DFT results

Cs2Cd2Cl3Br3 (Pmm2)
functional: optB88-vdW
electron band mass: 0.19 m_e

β-BiI, (100) biaxial strain, ε = +3.6%
functional: r2SCAN+D3(BJ)
electron band mass: 0.18 m_e
measured: BiI (C2/m): electron mass 0.15 m_e (2.6e+18 carriers per cm³, in the basal plane, Shubnikov-de Haas cyclotron mass)

SnHfSeS<sub>3</sub>, atomically thin sheet, in-plane uniaxial ε = +1.6%, ⊥ shortest lattice translation
functional: r2SCAN
electron band mass: 0.33 m_e

AlB<sub>3</sub>N<sub>2</sub>P<sub>2</sub> (P3m1)
functional: PBEsol
electron band mass: 0.41 m_e

Sn3SiO8 (C2/m), +0.5% biaxial strain in the (001) plane
functional: r2SCAN
electron band mass: 0.25 m_e

AlIn<sub>3</sub>Sc<sub>2</sub>N<sub>6</sub> (Fmmm), [010]–[001] shear strain: +1.5%
functional: PBE
electron band mass: 0.12 m_e

Zn<sub>3</sub>HgS<sub>4</sub> (P3m1), (0001) biaxial strain, ε = +0.75%
functional: r2SCAN
electron band mass: 0.15 m_e

Sr2HfSnO6 (P4/m)
functional: PBEsol
remark: doubtful
electron band mass: 0.37 m_e

TiHfSr<sub>2</sub>O<sub>6</sub> (Amm2), [001]–[100] shear strain: +3%
functional: r2SCAN
electron band mass: 1.95 m_e

SnSi<sub>2</sub>C<sub>3</sub> (I-4m2), (001) biaxial strain, ε<sub>∥</sub> = +2.4%, ε<sub>⊥</sub> = 0
functional: LDA
electron band mass: 0.28 m_e

HfO6SnZn2 (R3), at 8 GPa
functional: PBEsol
electron band mass: 0.30 m_e

Al<sub>4</sub>SbAs<sub>3</sub> (P-43m), uniaxially strained by +3% along [001]
functional: PBEsol+D3(BJ)
electron band mass: 0.16 m_e